* Sc$_2$H$_3$P$_3$O$_9$ (P6$_3$/m), +0.75% biaxial strain parallel to (0001): GGA-PBE calculated minimum direct band gap 4.676 eV
* zinc telluride (ZnTe) (F$\bar{4}$3m): RPBE+D4+SOC calculated minimum direct band gap 1.182 eV; vs experiment: band gap = 2.25 eV (zinc blende)
* orthorhombic GeS (Pnma), +3.6% biaxial strain in the (100) plane: HSE06@PBE calculated minimum direct band gap 2.145 eV; vs experiment: unstrained GeS (Pnma): smallest direct gap = 1.59 eV (single crystal, 295 K, photoreflectance)
* ZrHfGe$_2$O$_8$ (Cm), in the HfZrTi$_2$O$_8$ lattice: WC calculated minimum direct band gap 3.564 eV
* SrAl2HfO6 (R32): PBE0 calculated minimum direct band gap 6.129 eV
* BaPbZr2O6 (Pmm2): r²SCAN0 calculated minimum direct band gap 5.931 eV
* germanium disulfide (GeS$_2$), ultrathin sheet: LAK calculated minimum direct band gap 2.336 eV
* CrO3 (Ama2), +1.6% biaxial strain in the (010) plane: r²SCAN calculated minimum direct band gap 2.361 eV; vs experiment: unstrained CrO3 (Ama2): band gap = 2.0 eV